DFT results

Compound, Symmetry, System, Functional, Mean atomic volume [Å^3/atom], experimental value
trigonal CHfN2Nb2, P3m1, +2% equibiaxial strain in (11-20), r2SCAN meta-GGA, 11, -
ThCr2Si2-type As2LaPd2, -, +4.5% equibiaxial strain in (001), r2SCAN meta-GGA, 20, -
monoclinic In5Sn, C2/m, -1.5% equibiaxial strain in (010), DFT (PBE), 28, -
wurtzite CdSe, P63mc, -, r2SCAN meta-GGA, 29, volume 28.05 Å³/atom (diffraction)
tetragonal O6SnSr2Ti, P4/mmm, P4/mmm starting geometry, SevenNet-0 (machine-learned potential), 13, -
pyrochlore lutetium stannate, -, -, DFT (PBE), 13, -
rhombohedral In7N4P3, R3m, -, DFT (PBEsol), 19, -
chalcopyrite silver indium disulfide, -, -2% equibiaxial strain in (110), SevenNet-l3i5 (machine-learned potential), 25, unstrained AgInS2 (I-42d): volume 24.16 Å³/atom (diffraction)
hexagonal CdHfIn2O6, P-6m2, -, MACE-MPA-0 (machine-learned potential), 14, -
YScInN3, P-3m1, -, PET-OMAD-S (machine-learned potential), 13, -
trigonal Ge2SbV, P3m1, -, rev-vdW-DF2, 23, -
nevskite (BiSe), P-3m1, -3% biaxial strain in the (0001) plane, GFN1-xTB (tight binding), 26, unstrained BiSe (Fm-3m): volume 26.87 Å³/atom (diffraction)
hexagonal Cu6GeZn, P-6m2, -0.8% equibiaxial strain in (0001), DFT (PBEsol), 12, -
tetragonal ordered Zr0.5Ti0.5S2, P4/nbm, -, CHGNet 0.3.0 (machine-learned potential), 20, -
rhombohedral AlCo7Mo3Nb2, R3m, -, MACE-MPA-0 (machine-learned potential), 13, -
orthorhombic Bi8Ca3Ni2Pd2, Pbam, -, DFT (PBE), 26, -
monoclinic GeNiRuSi, Pm, -, SevenNet-0 (machine-learned potential), 14, -
Hf4In2BO, P-3m1, -, PET-OMat-S (machine-learned potential), 18, -
trigonal ordered Al0.5Ga0.5P, P3m1, -, r2SCAN+rVV10, 20, -
tetragonal Bi2HfSb4Sr, P4/mmm, pressure: 2 GPa, DFT (PBE), 28, -
MoAl5, P6322, -, PET-OMat-S (machine-learned potential), 15, volume 15.43 Å³/atom (diffraction)
AlGaN2, P3m1, -, DFT (PBE), 11, -
rhombohedral ordered Sn0.125Ge0.25Si0.625, R3m, -, DFT (PBE), 23, -
C15 Al2Sc, Fd-3m, -, DFT-LDA, 17, -
rhombohedral ordered Ba0.5Ca0.5F2, R-3m, -1% equibiaxial strain in (0001), PET-MAD-S 1.6 (machine-learned potential), 16, -
TiMoS5, Pmn21, at 2 GPa, PET-MAD-S 1.6 (machine-learned potential), 21, -
Zr2TiPdSi4, Pm, +2.4% biaxial strain in the (010) plane, r2SCAN meta-GGA, 17, -
lonsdaleite (C), P63/mmc, at 8 GPa, PET-MAD-S 1.6+D3(BJ) (machine-learned potential), 6, C (P63/mmc) at ambient pressure: volume 5.56 Å³/atom (diffraction)
Mn2FeCo, P4/mmm, -, revPBE, 12, -
monoclinic ordered Ge1.5Si1.5N4, C2, -3% [001] uniaxial strain, DFT (PBEsol), 10, -
α-elemental tin, Fd-3m, -, DFT-LDA, 34, volume 34.19 Å³/atom (diffraction)
rhombohedral ordered AlP0.5As0.5, R3m, -, DFT-LDA, 21, -